Computed values

Calculations on ordered Ta₀.₂Nb₀.₈N in P6̄m2, no. 187 with optB88-vdW yield a density of states N(E) averaged over approximately EF ± 0.2 eV of 0.102 states/eV per atom.
Calculations on Cs2LiInCl6 in P4/mmm with DFT (PBEsol) yield a calculated E_gap of 1.01 eV.
With rev-vdW-DF2, we obtain for ordered MoSe₀.₂₅Te₁.₇₅ in P3m1, no. 156 (-0.5% [11̄00] uniaxial strain) (remark: doubtful: the k-points may have missed a band edge, or a crossing of bands) a me* of 0.85 m_e.
Calculations on brucite (H₂MgO₂) (under +2.25% shear between [0001] and [11̄00]) with rev-vdW-DF2 yield a ΔE vs. the undeformed cell of 0.460 meV per atom and a shear stress of 0.776 GPa.
With DFT-LDA, we obtain for InO₆Sc₂Y in R3, no. 146 ((0001) plane strained biaxially by +1.5%, remaining dimensions unchanged) a calculated E_gap of 3.56 eV.
With DFT (PBEsol), we obtain for BaClSb in Cc, no. 9 an average volume per atom of 36.0 Å3/atom.
Calculations on BaFeO₃ in Pm3̄m, no. 221 (with the lattice vectors of SrFeO₃) with r2SCAN meta-GGA yield a density of states N(E) averaged over approximately EF ± 0.2 eV of 0.175 states/eV per atom, a degree of spin polarisation around EF of 10.45 % and a maximum local spin moment of 3.271 μB.
Calculations on AlNbO4 in P2/c with DFT (PBEsol) yield a me* of 1.32 m_e.
With DFT (PBE), we obtain for Ca2WMoO8 in C2 (-1.2% uniaxial strain along [010]) a longest W bond length in the first coordination shell of 1.892 Å and a mean transverse normal strain of 0.342 %.
With r2SCAN meta-GGA, we obtain for PdAu in Fd-3m a calculated E_gap of 0.00 eV.
Calculations on CrF₆Li₂ in P4₂/mnm, no. 136 with DFT (PBEsol) yield an average volume per atom of 10.2 Å3/atom. As measured, CrF6Li2 (P21/c) has a volume of 10.38 Å³/atom (diffraction).
Calculations on a sheet of SnPtS4 (+3.6% biaxial strain in its plane) with DFT (PBEsol) yield a valence band maximum below the vacuum level of 6.26 eV.
With HSE06@PBE, we obtain for orthorhombic ZnGeN2 in Pna21 (+3% uniaxial strain along [010]) a calculated E_gap of 2.85 eV. In experiments on unstrained ZnGeN2 (beta-NaFeO2-type orthorhombic, Pna21), the band gap is 3.4 eV (powder, UV-vis diffuse reflectance).
With PET-OMat-S (machine-learned potential), we obtain for ordered Mg₀.₅Zn₀.₅Se in R3̄m, no. 166 (-2% [0001] uniaxial strain) (remark: without LO-TO splitting) a maximum zone-center phonon frequency (no LO-TO splitting) of 257 cm^-1.
Calculations on NbO₆Pb₂Zr in R3m, no. 160 with DFT (PBE) yield an average volume per atom of 14.2 Å3/atom.
Calculations on a sheet of BiSbSe₃ (strained +4% along both in-plane axes) with PBE+D3(BJ) yield a lowest q = 0 optical phonon frequency ν_opt (minus sign if imaginary) of 43.56 cm^-1.
With GLLB-SC, we obtain for CuBS2 in I-42d a me* of 0.43 m_e.
Calculations on BaO₆PbSn₂ in P4/mmm, no. 123 with r²SCAN+rVV10 yield a calculated E_gap of 2.01 eV.
Calculations on a sheet of S₂Ta (strained +0.8% along both in-plane axes) with DFT (PBE) yield a WF of 5.07 eV.
With EAM (force field), we obtain for FePd₉ in P6̄m2, no. 187 (remark: without LO-TO splitting) a maximum zone-center phonon frequency (no LO-TO splitting) of 231 cm^-1.
With DFT-LDA, we obtain for ZnSiN2 in P-6m2 (remark: doubtful: it includes the strain energy of another functional's geometry) a formation energy from the elements of 0.21 eV atom⁻¹.
Calculations on Li5AsO in F-43m with PBE+D3 yield a hole effective mass (harmonic mean over directions) of 0.223 m_e.
With GFN1-xTB (tight binding), we obtain for Mo₃ReS₈ in Imm2, no. 44 (remark: doubtful: it relaxed to a cell whose proportions differ from the given one's by over 8%) a calculated E_gap of 0.00 eV.
With PW91, we obtain for ordered In₀.₇₅Ga₀.₂₅P in P4̄3m, no. 215 (ε_biax = -2% in the (001) plane) a hole effective mass (harmonic mean over directions) of 0.164 m_e.